First-principles data

At the r2SCAN level, LiCu3SiTe4 in Pnma shows a magnetization M of 0.00 μ_B/atom. According to r2SCAN, B2O3 (boric oxide) in P63/m has a volume per atom of 11.6 Å³/atom. In experiments on B2O3 (P3121), the volume is 9.05 Å³/atom (diffraction). At the r2SCAN level, Co3BeSi2 in Cmmm shows a magnetization M of 0.25 μ_B/atom. According to r2SCAN+rVV10, LiTaTe2 (lithium tantalum telluride) in P63/mmc has an E_form of -0.64 eV atom⁻¹. At the HSE06 level, Cu2ZnGeO4 in P2/c shows a calculated E_gap of 2.15 eV. At the r2SCAN level, Nd4SmTbTa2N8 in C2/m shows a volume per atom of 14.5 Å³/atom. According to r2SCAN, CrPO4 (chromic phosphate) in C2/m has a rigidity modulus of 91 GPa and an E-modulus of 235 GPa. According to r2SCAN+rVV10, Li4Ca3Si2N6(10-1) surface in C2/c has a surface formation energy of 0.89 J/m². According to r2SCAN, intermetallic LaPt in Pnma has a density ρ of 10.99 g/cm³, an E_compound − E_competing phases of -73 meV/atom, a crystal binding energy relative to isolated atoms of 6.07 eV atom⁻¹ and a N(E_F) of 0.55 per eV per atom. According to r2SCAN, Ba4VN4 (barium vanadium nitride) in P-1 has a volume per atom of 22.8 Å³/atom. According to r2SCAN+rVV10, Mg5Sn3P6Te2(321) surface in I-43m (remark: perhaps lowered by a distortion) has a surface formation energy of 0.92 J/m². According to rev-vdW-DF2, Ga2OSe2 in R-3m has a volume per atom of 22.8 Å³/atom. According to r2SCAN+U, Sr12CoMo11O48 in C2 has an E_form of -2.56 eV atom⁻¹. According to r2SCAN, Y2Zr5O13 (yttrium zirconium oxide) in R3 has a volume per atom of 12.1 Å³/atom. At the r2SCAN level, Rh4Zr3Te4 in P-43m shows an E_form of -0.95 eV atom⁻¹. At the r2SCAN level, Y2Po3(001) surface in Fddd shows an ionization energy of 4.91 eV. According to the study of adsorption in HSE06 (starting from r2SCAN's structures), Fe3(BO3)2(011) surface in Pnnm (slab: large) has a ΔE_ads(CO) at the HSE06 level of -0.35 eV. According to r2SCAN+rVV10, NaOH (caustic soda) in P4/nmm has an E_form of -1.44 eV atom⁻¹. Measurements on NaOH (crystalline II) find a formation enthalpy of -101.99 kcal/mol (298 K). At the HSE06 level, AuIn7Ga24O48 (gold indium gallium oxide) in P1 shows a magnetization M of 0.00 μ_B/atom. According to r2SCAN+rVV10, Cs4In3AlSi2P8 in P21212 has a surface energy weighted by Wulff facet area fractions of 0.54 J/m², a Wulff area fraction of the main facet family of 41 %, a flatness of the Wulff construction of 1.57, an elongation of the Wulff polyhedron of 1.03, a particle sphericity from the Wulff construction of 0.90 and an energy of formation of a 5 nm nanocrystal of -0.429 eV atom⁻¹. At the HSE06 level, Ba11SrLu23AgO48 in P1 shows a calculated E_gap of 1.53 eV. According to r2SCAN, CaLaInSnO6(010) surface in Pc has a surface formation energy of 1.26 J/m². According to r2SCAN, TlAgCd2Se2S2(001) surface in Fmm2 (remark: may be polar) has a surface formation energy of 0.50 J/m². According to r2SCANh, Sr2HgGe3(PO4)6 in C2/m has a volume per atom of 12.0 Å³/atom. At the r2SCAN level, K5V2O6(O2)3 in P1 shows an E_form of -1.76 eV atom⁻¹. At the r2SCAN level, Y3PON4 in I4/mcm shows an E_form of -2.04 eV atom⁻¹. At the r2SCAN+U level, Pb4BiFeTi4O15 in Cmm2 shows a volume per atom of 13.4 Å³/atom. According to r2SCAN, a (0001)-oriented surface of Ti7C6 (titanium carbide) in R-3m has a surface formation energy of 1.60 J/m². At the PBEsol level, Ti2Co3Si in P63/mmc shows a volume per atom of 11.9 Å³/atom. According to HSE06, MgCdAlSi2N5 in P21 has an E_form of -1.02 eV atom⁻¹. According to r2SCAN+U+rVV10, VMoO5 (vanadyl molybdate) in P4/n has an E_form of -2.13 eV atom⁻¹. According to r2SCAN, Pt4Ga3Ge5 (platinum gallium germanide) in P-43m has a volume per atom of 17.8 Å³/atom.